Computed values

tetragonal Ba3HfNb2O9 (P4/mmm, No. 123)
functional: PBE
electronic DOS in a window of about ±0.4 eV centered on the Fermi energy: 0.186 states/eV per atom

hcp elemental tantalum (P63/mmc, No. 194)
functional: PBE+SOC
computed E_gap: 0.0 eV
lab value: Ta (phase not stated): band gap 0 eV (a metal, no gap)

BiSbSe2Te, isolated sheet
functional: PBE0@PBE
computed minimum direct band gap: 2.291 eV

zinc monoxide, +2.4% uniaxial strain along [0001]
functional: LDA
remark: without LO-TO splitting
top zone-centre optical mode: 576 cm-1
lab value: unstrained ZnO (P63mc): highest zone-centre phonon 551.7 cm⁻¹ (single crystal, 10 K, inelastic neutron scattering)